DFT results

* Rh$_{2}$FeGa (P2$_{1}$): r2SCAN compression modulus 198 GPa
* Co5Ni3 (Cmmm): r2SCAN compression modulus 220 GPa
* CuZnTaTe4 (I222): r2SCAN+rVV10 compression modulus 22 GPa
* Ti$_{4}$Co$_{2}$Au$_{2}$Zn (I4/mmm): r2SCAN compression modulus 149 GPa
* PtGeTe (P2$_{1}$3): r2SCAN compression modulus 121 GPa
* KLa12Sn2VO24 (R3): r2SCAN compression modulus 97 GPa
* NaLiBi$_{2}$Se$_{4}$ (R$\bar{3}$m): r2SCAN+rVV10 compression modulus 42 GPa
* Hg$_{5}$Cd$_{5}$Te$_{2}$S$_{8}$ (I$\bar{4}$): r2SCAN+rVV10 compression modulus 54 GPa
* VNi$_{12}$AuZn$_{2}$ (I4/mmm): r2SCAN compression modulus 202 GPa
* LaYRu4Si4 (P4/mmm): r2SCAN compression modulus 140 GPa
* calcite-type ScBO$_{3}$: r2SCAN compression modulus 176 GPa [observed: bulk modulus 166 GPa (synchrotron powder XRD in a diamond anvil cell at room temperature)]
* Sc$_{2}$Hf$_{3}$MoN$_{6}$ (C2/m): r2SCAN compression modulus 263 GPa